Calculated properties

According to CHGNet 0.3.0 (machine-learned potential), InGa3PAs3 (space group R3m) has a volume of 24.1 Å3/atom.
According to LDA, MgIn2Se4 (space group P-42m) has a volume of 26.6 Å3/atom.
According to PET-OMAD-S (machine-learned potential), hexagonal CuPtBa₂Sb₂ (space group P6̄m2, No. 187) has a volume of 28.6 Å3/atom.
At the PET-OMat-S (machine-learned potential) level, In2GaAlP4 (space group Cm) (-2.4% biaxial strain in the (100) plane) shows a volume of 22.7 Å3/atom.
When unstrained Cu2ZnSnSe4 (I-42m) is measured, the volume is 22.93 Å³/atom (diffraction). According to PBEsol, stannite-type copper zinc tin selenide (-1.6% [110] uniaxial strain) has a volume of 22.5 Å3/atom.
According to HSE06, trigonal Al₂Mn₂Ge (space group P3̄m1, No. 164) (remark: doubtful) has a volume of 17.2 Å3/atom.
According to OFR2, orthorhombic AuMgBa₂ (space group Amm2, No. 38) has a volume of 36.9 Å3/atom.
At the PBEsol level, CrLi8 (space group I4/mmm) shows a volume of 18.9 Å3/atom.
According to optPBE-vdW, monoclinic ZrHfSb (space group C2/c, No. 15) has a volume of 22.7 Å3/atom.
At the r2SCAN level, tetragonal W₃Ti (space group P4/mmm, No. 123) shows a volume of 15.8 Å3/atom.
At the rev-vdW-DF2 level, hexagonal germanous oxide (space group P6₃mc, No. 186) shows a volume of 16.7 Å3/atom.
At the r2SCAN level, tetragonal Cu₂PdFe (space group P4mm, No. 99) (+2% [100] uniaxial strain) shows a volume of 12.7 Å3/atom.